First-principles data

crystal; symmetry; case; functional; remark; result; expt.
Cs3RbAu2HCl; Pm, #6; -; PET-OMat-S (machine-learned potential); -; "Voigt–Reuss–Hill shear modulus 4.97 GPa; Hill-averaged Young's modulus 12.64 GPa; ω_max(Γ) of the simulation cell 434.6 cm-1; mixing energy relative to Cs4Au2HCl and Rb4Au2HCl in the P2/m structure 3.729 meV per atom; Poisson's ratio from the Hill-averaged bulk and shear moduli 0.271; longitudinal acoustic velocity (polycrystalline average) 1.914 km/s"; -
PtCu2; P-3m1, #164; -; DFT-HSE06; -; "electronic DOS in a window of about ±0.2 eV centered on the Fermi energy 0.267 states/eV per atom; avg. Fermi velocity vF 10.73 10⁵ m/s"; -
Cd4SSe2Te; P-4m2, #115; -; mBEEF; -; cell volume per atom 29.8 Å³ per atom; -
MgHgSn2P4; I-4, #82; -; HSEsol; -; cell volume per atom 24.5 Å³ per atom; -
Cu2Al2SeTe3; C2; -; PET-MAD-S 1.6 (machine-learned potential); -; bulk modulus K 55 GPa; -
TaNbSi2P2; P4mm, #99; -; PET-OMAD-S (machine-learned potential); -; heat of formation -0.76 eV/atom; -
Cd6PtAg; Amm2; -; r2SCAN+D3(BJ); -; electronic DOS in a window of about ±0.2 eV centered on the Fermi energy 0.295 states/eV per atom; -
HgTe (mercury telluride); P42/mnm, #136; ε_biax = +0.5% in the (001) plane; SevenNet-0 (machine-learned potential); without LO-TO splitting; highest Γ-point phonon frequency 125 cm-1; HgTe (zinc blende, F-43m): highest zone-centre phonon = 116 cm⁻¹ (film, 1.5 K, resonant Raman scattering)
Hg3Mg3ZnSe7; R3, #146; -; SOGGA; doubtful: it includes the strain energy of another functional's geometry; heat of formation -0.64 eV/atom; -
TlHBr; Immm, #71; -; DFT (LDA); doubtful: it includes the strain energy of another functional's geometry; heat of formation -0.61 eV/atom; -
IrNiPb4; P4/mmm, #123; -; DFT-r2SCAN; without LO-TO splitting; highest Γ-point phonon frequency 125 cm-1; -
GeTe2 (germanium ditelluride); P21/c, #14; external pressure of 3 GPa; r2SCAN+D3(BJ); without LO-TO splitting; highest Γ-point phonon frequency 245 cm-1; -